DFT results

In experiments on Ti2MgO5 (Cmcm), the formation enthalpy is -2509 kJ/mol (298 K, NIST-JANAF thermochemical tables). We ran PBEsol on karrooite (Ti$_{2}$MgO$_{5}$) and found that its ΔE$_{f}$ is -3.1 eV atom⁻¹. We ran WC on trigonal GeSi$_{3}$ (#156) (-1.2% (0001) biaxial strain) and found that its calculated E$_{g}$^dir is 0.797 eV. When rhombohedral Al$_{2}$Ga$_{2}$ScN$_{5}$ (#160) (-1% (0001) biaxial strain) is calculated with r2SCAN, the calculated E$_{g}$^dir is 3.112 eV. We ran optB88-vdW on rhombohedral PdRh$_{3}$Ca$_{2}$ (#166) and found that its calculated bandgap is 0.0 eV.